Computed values

When a neutral O vacancy (V_O) in CrK2OF5 (space group C2/c) (cell size N_atoms = 36) is calculated with HSE03 (remark: doubtful), the calculated widest DOS gap near the Fermi level EF is 2.084 eV. We ran r2SCAN0 on orthorhombic LaGaO3 (space group Pnma) and found that its calculated widest DOS gap near the Fermi level EF is 6.860 eV and its calculated energy of the lowest unoccupied state relative to the highest occupied state is 6.860 eV. In the lab, it shows a band gap of 4.4 eV (orthorhombic perovskite). We ran HSE06 on Be substituting for Si in 2H-SiC (space group P63mc) (1 in 24) and found that its calculated widest DOS gap near the Fermi level EF is 2.910 eV and its calculated energy of the lowest unoccupied state relative to the highest occupied state is 0.000 eV. As measured, undoped SiC (2H, P63mc) has a band gap of 3.3 eV (indirect). We ran HSE06 on WCaO4 (space group C2/c) and found that its calculated widest DOS gap near the Fermi level EF is 5.702 eV and its calculated energy of the lowest unoccupied state relative to the highest occupied state is 5.702 eV. When KCaClBr2 (space group Cmcm) is calculated with PBEsol, the calculated widest DOS gap near the Fermi level EF is 4.546 eV and the calculated energy of the lowest unoccupied state relative to the highest occupied state is 4.546 eV. We ran HSE06 on Pt substituting for Pd in a sheet of PdSnSe4 (1 in 6) and found that its calculated widest DOS gap near the Fermi level EF is 1.199 eV and its calculated energy of the lowest unoccupied state relative to the highest occupied state is 1.199 eV. When an I atom occupying a Te lattice site (I_Te) in Zn3HgS3Te (space group P3m1) (1-in-4 replacement) is calculated with r2SCAN+D4, the calculated widest DOS gap near the Fermi level EF is 0.645 eV and the calculated energy of the lowest unoccupied state relative to the highest occupied state is 0.000 eV. When an As atom occupying a S lattice site (As_S) in VCuK2S4 (space group Fddd) (1-in-16 replacement) is calculated with PBE0, the calculated widest DOS gap near the Fermi level EF is 1.856 eV, the calculated energy of the lowest unoccupied state relative to the highest occupied state is 1.856 eV, the net spin magnetisation per cell is 1 Bohr magnetons and the maximum site-projected spin moment is 0.347 Bohr magnetons. We ran HSE06 on Al5In2Sb7 (space group Imm2) and found that its calculated widest DOS gap near the Fermi level EF is 1.576 eV and its calculated energy of the lowest unoccupied state relative to the highest occupied state is 1.576 eV. When an As atom occupying a Te lattice site (As_Te) in AlCdSbTe (space group R3m) (1-in-7 replacement) is calculated with r2SCAN, the calculated widest DOS gap near the Fermi level EF is 1.442 eV and the calculated energy of the lowest unoccupied state relative to the highest occupied state is 0.000 eV. When S substituting for O (next to 1 Ga and 2 Ta) in wolframite-type GaTaO4 (space group P2/c) (12.5% S) is calculated with PBEsol0, the calculated widest DOS gap near the Fermi level EF is 3.703 eV and the calculated energy of the lowest unoccupied state relative to the highest occupied state is 3.703 eV. Experiment gives undoped GaTaO4 (P2/c) a band gap of 4.61 eV (powder, diffuse reflectance). We ran HSE12s on Bi2Sb4S2Te7 (space group P3m1) and found that its calculated widest DOS gap near the Fermi level EF is 0.386 eV and its calculated energy of the lowest unoccupied state relative to the highest occupied state is 0.386 eV.